First-principles data

[PET-MAD-S 1.6 (machine-learned potential)] Zn2Bi (I41/amd, #141) (remark: without LO-TO splitting): highest zone-center phonon frequency = 178 cm⁻¹
[SevenNet-l3i5 (machine-learned potential)] Ti3Fe6Sn2C (P-3m1, #164) (remark: without LO-TO splitting): highest zone-center phonon frequency = 861 cm⁻¹
[r2SCAN+rVV10] tetragonal LaOBiS2, +1.5% [110] uniaxial strain, lateral dimensions fixed (remark: without LO-TO splitting): highest zone-center phonon frequency = 498 cm⁻¹
[PBE] YScGaN3 (I4mm, #107), using the YScInN3 cell parameters (remark: without LO-TO splitting): highest zone-center phonon frequency = 568 cm⁻¹
[PET-MAD-S 1.6 (machine-learned potential)] YGaAl2N4 (P3m1), on the lattice of InGaAl2N4 (remark: without LO-TO splitting): highest zone-center phonon frequency = 854 cm⁻¹
[optB88-vdW] HfSi (Cmmm, #65) (remark: without LO-TO splitting): highest zone-center phonon frequency = 313 cm⁻¹
[LDA] rock salt AgCl (Fm-3m, #225), (001) biaxial strain, ε∥ = +2%, ε⊥ = 0 (remark: without LO-TO splitting): highest zone-center phonon frequency = 131 cm⁻¹ [measured: unstrained AgCl (Fm-3m): highest zone-centre phonon = 105 cm⁻¹ (290 K, far-infrared reflection)]
[LDA] ScHF2 (P4/mmm) (remark: without LO-TO splitting): highest zone-center phonon frequency = 1483 cm⁻¹
[PBE] AuCl (I41/amd, #141) (remark: without LO-TO splitting): highest zone-center phonon frequency = 325 cm⁻¹
[PBE] wurtzite ZnO, P = 20 GPa (remark: without LO-TO splitting): highest zone-center phonon frequency = 600 cm⁻¹ [measured: ZnO (P63mc) at ambient pressure: highest zone-centre phonon = 551.7 cm⁻¹ (single crystal, 10 K, inelastic neutron scattering)]
[Tersoff (force field)] ordered Si0.5Ge0.5 (Pmna, #53) (remark: without LO-TO splitting): highest zone-center phonon frequency = 518 cm⁻¹ [measured: Si0.5Ge0.5 (diamond-type random alloy, Fd-3m): highest zone-centre phonon = 490 cm⁻¹ (film, 300 K, Raman scattering)]
[PET-OMat-S (machine-learned potential)] MnFe2 (Fmmm, #69) (remark: without LO-TO splitting): highest zone-center phonon frequency = 278 cm⁻¹